Simulation summary

| Crystal | Space group | System | Functional | Average volume per atom [A^3/atom] | experiment |
|---|---|---|---|---|---|
| beta-tin | I41/amd | (001) biaxial strain, ε = +3% | GFN1-xTB (tight binding) | 23.5 | unstrained Sn (I41/amd): volume = 27.06 Å³/atom (298 K, diffraction) |
| rhombohedral ordered Na0.6Li0.4F | R-3m | - | GGA-PBEsol | 10.6 | - |
| trigonal ordered CdS0.875Se0.125 | P3m1 | - | PW91 | 26.0 | - |
| rhombohedral lithium tungsten oxide (Li8WO6) | R-3 | - | GGA-PBEsol | 8.5 | - |
| tetragonal ordered Zn0.5Hg0.5I2 | P-4m2 | under uniaxial strain of -2.4% in the [100] direction | PBE+D3(BJ) | 37.3 | - |
| Na3SbAs2Cl2 | Fmm2 | - | GGA-PBEsol | 23.6 | - |
| hcp lead | - | - | r²SCAN | 31.0 | volume = 29.31 Å³/atom (diffraction) |
| tetragonal tungsten ruthenium nitride (WRuN) | I-4m2 | - | GGA-PBE | 12.0 | - |
| SrSc2PbO6 | R32 | - | MACE-MPA-0 (machine-learned potential) | 13.6 | - |
| Pb2Cd2SnTe5 | R3m | - | GGA-PBEsol | 30.2 | - |
| monoclinic ordered CoGe0.5Si0.5 | P21 | - | GGA-PBEsol | 11.2 | - |
| trigonal GeSi14C | P3m1 | under uniaxial strain of +1.6% in the [11-20] direction | GGA-PBEsol | 19.1 | - |
| TlTaO4 | Cmc21 | -0.8% biaxial strain in the (001) plane | MACE-MPA-0 (machine-learned potential) | 14.4 | - |
| trigonal InGaNAs | P3m1 | - | GGA-PBEsol | 18.9 | - |
| orthorhombic tungsten molybdenum oxide (W2MoO9) | Cmmm | (001) biaxial strain, ε = -0.75% | r²SCAN | 14.8 | - |
| hexagonal Pt6Ge2Si | P-6 | - | MACE-MPA-0 (machine-learned potential) | 15.5 | - |